formula	symmetry	case	experiment	functional	remark	result
rhombohedral V2PtNiSi2	R3m, no. 160	-	-	SCAN	-	calculated band gap 0.00 eV
FeSi-type CoSi	-	-3% biaxial strain in the (001) plane, other dimensions held	-	GFN1-xTB (tight binding)	-	energy relative to the unstrained cell 33.21 meV/atom; mean in-plane stress, positive in tension -16.95 GPa
tetragonal ordered Hf0.5Zr0.5O2	I-4m2, no. 119	-	-	PET-OMAD-S (machine-learned potential)	-	volume 14.0 Å³/atom
cubic BN	F-43m, no. 216	-	-	DFT-LDA	doubtful: it includes the strain energy of another functional's geometry	energy relative to the P63/mmc structure -63.38 meV/atom
ZrPI	-	sheet, +2% biaxial strain in its plane	-	DFT-LDA	-	hole mass (harmonic mean over directions) 0.337 m_e; energy relative to the unstrained cell 7.138 meV/atom; mean in-plane stress, positive in tension 1.309 N/m
14H-SiC	-	-2.4% biaxial strain in the (0001) plane	unstrained SiC (phase not stated): electron mass 0.6 m_e (mean value)	GLLB-SC	-	mean electron effective mass 0.53 m_e
orthorhombic Ni3Cu3Sn2	Pmm2, no. 25	+1% biaxial strain in the (001) plane, other dimensions held	-	DFT (PBEsol)	-	density of states within about 0.2 eV of the Fermi level 0.560 states/eV per atom; energy relative to the unstrained cell 3.116 meV/atom; mean in-plane stress, positive in tension 3.614 GPa
tetragonal MgMnSb2	P4/nmm, no. 129	-	-	r2SCAN meta-GGA	-	net magnetic moment 0.00 μB/atom
monoclinic Mg5ZnSe6	C2/m, no. 12	-	-	MACE-MPA-0 (machine-learned potential)	-	lowest optical phonon at the zone centre (negative if imaginary) 54.69 cm⁻¹
cubic CoZrF6	Fm-3m, no. 225	-	-	r2SCAN meta-GGA	doubtful: the cells may differ in a second way, such as a distortion that only some of them made, so their differences needn't come from the stated change	shortest distance from Zr to its first shell of neighbours 2.013 Å
SeS2	C2	C2 order with 33% unlike pairs	-	DFT-LDA	-	formation energy -0.05 eV/atom
hexagonal ordered Mo0.5W0.5Te2	P-6m2, no. 187	-	-	DFT-LDA	-	calculated band gap 0.71 eV
monoclinic YSc2Al3N6	Cm, no. 8	-	-	PET-OMat-S (machine-learned potential)	-	shear modulus (Hill average) 102.1 GPa; Young's modulus (Hill average) 254.6 GPa; Poisson's ratio (Hill average) 0.246; longitudinal speed of sound in a polycrystal 8.242 km/s; transverse speed of sound in a polycrystal 4.782 km/s; elastic Debye temperature 718.1 K
hexagonal TaVN2	P-6m2, no. 187	-	-	PET-OMat-S (machine-learned potential)	-	elastic constant C44 190.2 GPa; Poisson's ratio (Hill average) 0.217; longitudinal speed of sound in a polycrystal 7.518 km/s; transverse speed of sound in a polycrystal 4.519 km/s; elastic Debye temperature 694.5 K
trigonal ordered ZrW0.5Mo1.5N3	P3m1, no. 156	-1% biaxial strain in the (11-20) plane	-	PET-OMat-S (machine-learned potential)	-	energy relative to the unstrained cell 3.973 meV/atom; mean in-plane stress, positive in tension -5.929 GPa
tetragonal IrNi3Si8	P4/mmm, no. 123	-	-	DFT (PBE)	-	formation energy -0.40 eV/atom
orthorhombic TiCoCu2	Pmmm, no. 47	-	-	MACE-MPA-0 (machine-learned potential)	-	lowest optical phonon at the zone centre (negative if imaginary) 87.22 cm⁻¹
Fe4GeSi3	R3	+3% biaxial strain in the (0001) plane, other dimensions held	-	DFT (PBE)	-	net magnetic moment 0.50 μB/atom
orthorhombic TaSb2VO10	Amm2, no. 38	-	-	DFT (PBE)	doubtful: it includes the strain energy of another functional's geometry	formation energy -1.76 eV/atom
MgZnO2	R3m	+1.6% biaxial strain in the (0001) plane	-	DFT (PBEsol)	-	energy relative to the unstrained cell 4.511 meV/atom; mean in-plane stress, positive in tension 3.952 GPa
trigonal LiNiSn2	P-3m1, no. 164	-	-	DFT (PBEsol)	-	formation energy -0.21 eV/atom
SnPbSeTe	P21/m	-	-	DFT (PBEsol)	-	shortest distance from Te to its first shell of neighbours 3.120 Å; longest distance from Te to its first shell of neighbours 3.211 Å
orthorhombic Ta2O5	Cmmm, no. 65	+0.8% uniaxial strain along [010]	unstrained Ta2O5 (Amm2): band gap 4.0 eV (powder, diffuse reflectance)	DFT (PBEsol)	-	calculated smallest direct gap 2.754 eV
hexagonal Eu4Al2Si3	P63/mmc, no. 194	-	-	PBE+U	-	net magnetic moment 3.31 μB/atom
hexagonal La3AgGeS7	P63, no. 173	-1% biaxial strain in the (0001) plane	-	r2SCAN meta-GGA	-	mean electron effective mass 0.96 m_e
trigonal ordered HfS0.4Se1.6	P-3m1, no. 164	-1.5% biaxial strain in the (0001) plane	unstrained HfS0.4Se1.6 (alloy, CdI2-type layered hexagonal, P-3m1): band gap 1.35 eV (300 K, optical absorption)	PBE+D3(BJ)	doubtful: the gap is so narrow that the bands may be crossed or inverted	calculated band gap 0.04 eV
orthorhombic LuNiTl4	Cmcm, no. 63	-	-	DFT (PBE)	-	net magnetic moment 0.00 μB/atom
gamma-MnSe	-	-	-	r2SCAN meta-GGA	not the ground state	net magnetic moment 2.50 μB/atom
Al2AsSb	R3m	-	-	DFT-LDA	-	volume 25.3 Å³/atom
orthorhombic ordered Sc0.5In0.25Al0.25N	Cmmm, no. 65	+1% uniaxial strain along [100]	-	LAK	doubtful	mean electron effective mass 0.37 m_e
hexagonal Cr3C2N	P-62m, no. 189	-1.6% biaxial strain in the (0001) plane	-	DFT (PBE)	doubtful	density of states within about 0.2 eV of the Fermi level 0.407 states/eV per atom; energy relative to the unstrained cell 10.69 meV/atom; mean in-plane stress, positive in tension -12.65 GPa
trigonal B2NSb	P3m1, no. 156	-	-	r2SCAN meta-GGA	-	density of states within about 0.2 eV of the Fermi level 0.222 states/eV per atom